{"compound": "tetragonal KAg2SbS4", "space_group": "I-42m, #121", "system": "after r2SCAN+rVV10 structural relaxation", "method": "r2SCAN with spin-orbit coupling", "theoretical band-gap energy [eV]": 0.62}
{"compound": "rock-salt lead telluride", "method": "PBEsol", "ωTO(Γ) [cm⁻¹]": 44.6, "experimental value": "zone-centre TO phonon = 32 cm⁻¹"}
{"compound": "orthorhombic perovskite terbium orthoferrite", "method": "revPBE+D3", "εs": 46.1, "experimental value": "static permittivity = 22.6 (orthorhombic perovskite, single crystal, along b, 300 K, infrared reflectivity fit)"}
{"compound": "B2 LuIr", "method": "r²SCAN", "site-resolved spin magnetic moment of Ir [μ_B]": 0.00}
{"compound": "monoclinic Ba6BiB3S12", "space_group": "P2_1/c, #14", "method": "HSE06, corrected for spin-orbit coupling", "ΔEf [eV per atom]": -1.54}
{"compound": "CoSn-type RhPb", "method": "PBEsol", "ΔEf [eV per atom]": -0.06, "experimental value": "formation enthalpy = -33 kJ/mol (high-temperature direct synthesis calorimetry)"}
{"compound": "YNi2B2C", "space_group": "I4/mmm", "method": "B3LYP", "cell length a [Å]": 3.583, "unit-cell edge length c [Å]": 10.259, "experimental value": "a = 3.527, c = 10.553 Å (100 K)"}
{"compound": "CsCl-type HoRh", "method": "r²SCAN", "volume per atom [A^3/atom]": 19.4, "experimental value": "volume = 19.44 Å³/atom (diffraction)"}
{"compound": "Cu3Au-type Pd3Sn", "method": "r2SCAN+rVV10", "cell length a [Å]": 3.984, "experimental value": "a = 3.976 Å (single crystal, powder X-ray diffraction)"}
{"compound": "orthorhombic ErBiW2O9", "space_group": "Pnma, #62", "method": "r2SCAN+D4", "cell length a [Å]": 31.817, "length of lattice vector b [Å]": 5.620, "unit-cell edge length c [Å]": 3.927, "experimental value": "a = 32.112, b = 5.64, c = 3.958 Å (293 K, diffraction, on the paper's own axes)"}
{"compound": "zinc-blende boron nitride", "method": "vdW-DF3-opt2", "ωTO(Γ) [cm⁻¹]": 1035, "experimental value": "zone-centre TO phonon = 130.9 meV (zincblende)"}
{"compound": "euclase (BeAlSiO4(OH))", "method": "HSE06", "volume per atom [A^3/atom]": 8.7, "experimental value": "volume = 8.67 Å³/atom (diffraction)"}
{"compound": "monoclinic KEuPSe4", "space_group": "P2_1/m, #11", "method": "revPBE+D3", "ΔEf [eV per atom]": -0.99}
{"compound": "triclinic NaYbP2S6", "space_group": "P-1, #2", "method": "optB86b-vdW", "cell length a [Å]": 6.817, "length of lattice vector b [Å]": 7.059, "unit-cell edge length c [Å]": 9.052, "α [degrees]": 87.83, "lattice parameter β [degrees]": 87.34, "interaxial angle gamma [degrees]": 89.05}
{"compound": "hexagonal iridium trisilicide", "space_group": "P6_3mc, #186", "method": "rev-vdW-DF2", "cell length a [Å]": 4.776, "unit-cell edge length c [Å]": 6.369, "experimental value": "a = 4.351, c = 6.622 Å (diffraction)"}
{"compound": "corundum-type vanadium(III) oxide", "method": "HSEsol", "remark": "in its own antiferromagnetic order", "net magnetization [μB per atom]": 0.00}